1. Zr₃PtNiAgAl₃ (P-6): HSE06 c33 180.4 GPa, c44 96.83 GPa, Poisson's ratio (Hill) 0.308, aggregate compressional wave velocity VP 5.427 km/s, shear sound speed (polycrystalline) 2.857 km/s, Debye temperature derived from elastic moduli 367.1 K
2. Ir₄Cd₃Si (I4/mmm): PBEsol c33 232.8 GPa, c44 43.10 GPa, Poisson's ratio (Hill) 0.389, aggregate compressional wave velocity VP 4.216 km/s, shear sound speed (polycrystalline) 1.795 km/s, Debye temperature derived from elastic moduli 243.2 K
3. Sr₂AuP (R3m), in the Ba₂AuP lattice: r²SCAN c33 28.98 GPa, c44 3.20 GPa, Poisson's ratio (Hill) 0.277
4. BaZrO₃ (R-3), in the SrZrO₃ lattice: HSE06 c33 149.0 GPa, c44 43.43 GPa, Poisson's ratio (Hill) 0.341, aggregate compressional wave velocity VP 5.696 km/s, shear sound speed (polycrystalline) 2.800 km/s, Debye temperature derived from elastic moduli 379.9 K; vs experiment: unstrained BaZrO3 (Pm-3m): Poisson's ratio = 0.237 (polycrystal, 96% dense, 298 K), Debye temperature = 544 K (from elastic constants, ultrasonic pulse echo)